Compound; Symmetry; Case; Theory; Remark; Result; expt.
tetragonal Ag4Ni2PtCo; I4mm; -; PET-OMat-S (machine-learned potential); without LO-TO splitting; highest phonon wavenumber at q = 0 (without LO–TO splitting) 206 1/cm; -
Ta3Sn; Pm-3n; at 4 GPa; HSE06; -; mean density of states in a window of roughly ±0.2 eV centred on E_F 0.720 states/eV per atom; -
trigonal PtSnHfTe6; P3m1; pressurized to 4.5 GPa; r²SCAN+D3(BJ); -; dilatation ΔV/V -9.334 %; -
tetragonal Ti4WTa5; P4/mmm; pressurized to 3 GPa; HSE06; -; calculated VBM–CBM gap 0.00 eV; -
tetragonal Al6MoNb; P4/mmm; ε_[001] = -4.5%, uniaxial; HSE06; -; volume 14.9 Å³/atom; -
As4Te3; R-3m; -; r²SCAN; -; "mass per unit volume 6.072 g/cc; nearest-neighbor distance averaged over all atoms 2.778 Å; a-axis lattice constant 3.992 Å; cell length c 40.58 Å; As-site bond distance averaged over the first neighbor shell 2.800 Å"; -
tetragonal AuRhTa; I4mm; -3.6% (001) biaxial strain; r²SCAN; -; volume 15.8 Å³/atom; -
cubic cadmium selenide (CdSe); Fm-3m; ε_[001] = -0.75%, uniaxial; MS2; -; volume 22.7 Å³/atom; unstrained CdSe (P63mc): volume 28.05 Å³/atom (diffraction)
rhombohedral Ge3SnSeTe3; R3m; -; MACE-MPA-0 (machine-learned potential); without LO-TO splitting; highest phonon wavenumber at q = 0 (without LO–TO splitting) 179 1/cm; -
cubic Laves phase PbAu2; -; -1% (001) biaxial strain; r²SCAN; -; volume 21.5 Å³/atom; unstrained PbAu2 (Fd-3m): volume 20.75 Å³/atom (diffraction)
monoclinic MnScH5; C2/c; -; GGA-PBEsol; without LO-TO splitting; highest phonon wavenumber at q = 0 (without LO–TO splitting) 2020 1/cm; -
triclinic C5H7N11O6; P-1; pressurized to 2 GPa; rVV10; -; volume 9.0 Å³/atom; C5H7N11O6 (P-1) at ambient pressure: volume 9.97 Å³/atom (150 K, diffraction)
triclinic C52H46Se4; P-1; -; r²SCAN+D3(BJ); -; calculated lowest direct bandgap 1.989 eV; -
orthorhombic strontium gallate (SrGa2O4); Pnma; -; SevenNet-0 (machine-learned potential); -; "G_H 68.46 GPa; isotropic Young's modulus in the Voigt–Reuss–Hill (VRH) scheme 178.8 GPa; VRH Poisson's ratio 0.306; aggregate compressional wave velocity V_P 6.368 km s⁻¹; transverse elastic wave velocity in the polycrystal 3.369 km s⁻¹; Debye temperature (elastic) 497.5 K"; -
orthorhombic Cu5AuAg2; Imma; -; MACE-MPA-0 (machine-learned potential); -; compression modulus 117 GPa; -
trigonal TaMo2Se2Te4; P3m1; -; LDA; -; mean density of states in a window of roughly ±0.2 eV centred on E_F 0.485 states/eV per atom; -